Calculated properties

low clinoenstatite magnesium metasilicate; r2SCAN; average volume per atom 10 Å^3/atom [lab value: volume = 10.46 Å³/atom (diffraction)]
Hf4SiC2 [Cmcm]; r2SCAN; density 11.79 g/cm^3; ΔE vs. competing phases 66 meV atom⁻¹; cohesive energy per atom 7.37 eV/atom; DOS at the Fermi level 0.33 per eV per atom
CrGeSbO6 [P4_2nm]; Boltzmann equation in the hybrid HSE06; coherence fraction κC/κL at 300 K (HSE06, BTE) 1.01 %; avg. phonon linewidth/frequency (300 K, BTE, HSE06) 0.68 %
scandium monotelluride (ScTe) [P6_3/mmc]; r2SCAN+rVV10; bulk modulus B 71 GPa
anti-ThCr2Si2-type Er2BiO2; r2SCAN; shear modulus 39 GPa; E 100 GPa
RbLiTe [P4/nmm]; r2SCAN's bands fitted to HSE06's (with spin-orbit coupling); Eg of the adopted band structure in HSE06 with spin-orbit interaction 3.13 eV
cadmium(II) selenide (CdSe) [P6_222]; HSE06+D3; calculated Eg^dir 1.34 eV; density 6.49 g/cm^3; ΔE vs. competing phases 61 meV atom⁻¹ [lab value: CdSe (P63mc): band gap = 1.8 eV (0 K), density = 5.75 g/cm³ (300 K)]
MgPd2Sb [Fm-3m]; r2SCAN; shear modulus 31 GPa; E 85 GPa